Measurements on HfIr3 (Pm-3m) at ambient pressure find a volume of 15.13 Å³/atom (diffraction). When cubic HfIr3 (Pm-3m) (at 2 GPa) is calculated with HSE12, the volume is 15.0 Å³ per atom.
We ran evGW0@r²SCAN on monoclinic AgP2 (P21/c) (+1% isotropic strain within the (100) plane) and found that its computed band gap is 1.18 eV.
Experiment gives unstrained MgSiO3 (enstatite, Pbca) a band gap of 8.8 eV (300 K, normal-incidence specular reflectance). When akimotoite (MgSiO3) (under +4.5% shear between [11-20] and [0001]) is calculated with WC, the computed band gap is 6.11 eV.
When tetragonal Ru2PtNi (P4mm) is calculated with DFT-LDA (remark: doubtful: it includes the strain energy of another functional's geometry), the energy of formation is 0.04 eV per atom.
When hexagonal ordered Mg0.5Zn1.5Cu (P6/mmm) is calculated with PET-OMAD-S (machine-learned potential) (remark: without LO-TO splitting), the top optical phonon is 310 cm⁻¹.
When rhombohedral Mg4SnS4Te (R3m) is calculated with DFT (r2SCAN) (remark: doubtful: two programs disagree under PBEsol), the lattice constant c is 48.30 Å.
When rhombohedral In4GaAsBi4 (R3m) is calculated with PET-OMat-S (machine-learned potential) (remark: without LO-TO splitting), the top optical phonon is 185 cm⁻¹.
When hexagonal ZrTaB4 (P6/mmm) (2/2 superlattice) is calculated with DFT (PBEsol), the density of states within about 0.4 eV of the Fermi level is 0.191 states/eV per atom.
We ran DFT (r2SCAN) on tetragonal TiCoNiAl3 (I4/mmm) and found that its energy of formation is -0.56 eV per atom.
We ran optB88-vdW on orthorhombic Li2CaI4 (Cmmm) and found that its energy of formation is -1.75 eV per atom.
We ran DFT (r2SCAN) on cubic Ca6ZrSe8 (Fm-3m) (-0.75% isotropic strain within the (001) plane) and found that its volume is 26.9 Å³ per atom.
When trigonal Y3BiSe4F4 (P3m1) is calculated with HSE06+D3(BJ), the energy of formation is -2.71 eV per atom.
We ran DFT (r2SCAN) on tetragonal Si4C3Ge (I-42m) and found that its lattice constant a is 4.664 Å, its lattice constant c is 9.226 Å, its density is 3.657 g/cm³, its mean distance to the nearest neighbour is 1.967 Å, its shortest distance from Ge to its first shell of neighbours is 2.239 Å and its longest distance from Ge to its first shell of neighbours is 2.239 Å.
When triclinic Bi4O7 (P-1) (+2% isotropic strain within the (001) plane) is calculated with DFT (PBEsol), the energy relative to the unstrained cell is 5.068 meV/atom and the mean in-plane stress, positive in tension is 2.456 GPa.
When tetragonal Fe5Ni (P4/mmm) (under uniaxial strain of -1.5% in the [001] direction) is calculated with DFT (r2SCAN) (remark: not the ground state), the net moment is 2.42 μB per atom.
When orthorhombic LaGeN2F (Cmcm) (uniaxial [100] strain of -2.4%, laterally clamped) is calculated with DFT (r2SCAN), the computed smallest direct gap is 1.915 eV.
When hexagonal ZnMoN2 (P63mc) (+1% isotropic strain within the (10-10) plane) is calculated with DFT (r2SCAN), the lattice constant c is 11.52 Å, the density is 7.382 g/cm³, the mean distance to the nearest neighbour is 1.998 Å, the shortest distance from Zn to its first shell of neighbours is 1.896 Å, the longest distance from Zn to its first shell of neighbours is 2.137 Å and the strain normal to the (10-10) plane is -0.554 %.
Measurements on Pb3O4 (minium, P42/mbc) find a highest zone-centre phonon of 548 cm⁻¹ (powder, 295 K, micro-Raman). We ran DFT (PBEsol) on orthorhombic Pb3O4 (Pbam) (remark: without LO-TO splitting) and found that its top optical phonon is 494 cm⁻¹.
When rhombohedral CsBaSrO6I (R3) is calculated with DFT (PBEsol) (remark: doubtful), the volume is 18.5 Å³ per atom.
When Al5P3As2 (R3m) is calculated with PET-MAD-S 1.6 (machine-learned potential) (remark: without LO-TO splitting), the top optical phonon is 471 cm⁻¹.
We ran r²SCAN+D3(BJ)-ATM on orthorhombic CsAuF4 (Immm) and found that its volume is 18.5 Å³ per atom.
When triclinic ordered Hf0.25Ti0.25Zr0.5S0.5Se1.5 (P1) is calculated with PET-OMat-S+D3(BJ) (machine-learned potential), the volume is 22.9 Å³ per atom.
We ran DFT-LDA on hexagonal PdBaAs (P-6m2) (lattice fixed to that of LiBaAs) and found that its elastic Debye temperature is 220.0 K.
When orthorhombic PbCdSn2TeSe3 (Pmmm) is calculated with hybrid DFT (HSE06), the volume is 27.8 Å³ per atom.
As measured, unstrained BeSe (F-43m) has a band gap of 4.0 eV. When zincblende BeSe (F-43m) (+2.4% biaxial strain parallel to (111), zero out-of-plane strain) is calculated with hybrid DFT (HSE06), the computed band gap is 3.50 eV.
When orthorhombic CaBiO2I (Cmcm) is calculated with DFT (r2SCAN) (remark: doubtful: two programs disagree under PBEsol), the hole mass (harmonic mean over directions) is 0.856 m_e.
We ran DFT (r2SCAN) on tetragonal HfGeSe4 (I41/a) (uniaxial [100] strain of +2.4%, laterally clamped) and found that its mean distance to the nearest neighbour is 2.503 Å, its shortest distance from Hf to its first shell of neighbours is 2.723 Å and its longest distance from Hf to its first shell of neighbours is 2.921 Å.
When cubic Co3Si (Pm-3m) is calculated with PET-OMat-S (machine-learned potential), the highest zone-centre vibration of the computed cell is 342.7 cm⁻¹.
Experiment gives unstrained AuSn2 (Pbca) a volume of 23.72 Å³/atom (diffraction). When orthorhombic AuSn2 (Pnnm) (+1.5% isotropic strain within the (010) plane) is calculated with PET-OMat-S (machine-learned potential) (remark: doubtful: it relaxed to a cell whose proportions differ from the given one's by over 8%), the volume is 27.0 Å³ per atom.
We ran HISS on tetragonal SrFeCoSi2 (I-4m2) (remark: without LO-TO splitting) and found that its top optical phonon is 450 cm⁻¹.
When IrCu2 (P-3m1) is calculated with DFT (PBEsol), the energy of formation is 0.08 eV per atom.
We ran DFT (r2SCAN) on Sn5C2Ge3 (R3m) (at 4 GPa) and found that its volume is 22.3 Å³ per atom.